Computed values

crystal  symmetry  system  method  result  experiment
La3P2Te  Immm  -  r2SCAN meta-GGA  formation energy per atom -1.9 eV per atom  -
rutile-type iridium oxide  -  +3% strain along [001], no Poisson relaxation  GGA-PBEsol  300 K lattice-scattering resistivity in the basal plane 7.657 μΩ·cm; c-axis electron-phonon resistivity at room temperature 11.64 μΩ·cm; total EPC strength λ 0.155; electronic MFP λe (T = 300 K) 15.42 nm  unstrained IrO2 (rutile, P42/mnm): resistivity = 28 μΩ cm (single crystal, in the basal plane, 300 K, resistivity), resistivity = 49 μΩ cm (single crystal, along c, 300 K, resistivity)
K2TlCl3  Immm  -  TASK  calculated lowest direct band-gap energy E_dir 5.943 eV  -
ordered Na0.5Rb0.5SrCl3  R3  -  DD-r2SCANH  calculated lowest direct band-gap energy E_dir 8.826 eV  -
GaScInN3  P2/m  -  HSE06 hybrid DFT  formation energy per atom -0.6 eV per atom  -
B19 NbPt  -  -  HSE12s  near-Fermi-level density of states (DOS, window half-width ≈ 0.4 eV) 0.692 states/eV per atom  -
NbMnRuIr  F-43m  (111) plane strained biaxially by +1%  DFT-LDA  magnetization M 1.2 μB per atom  -
Cd3PbTe4  Pmm2  -  DFT-LDA  harmonic mean of the directional hole effective masses 0.685 m_0  -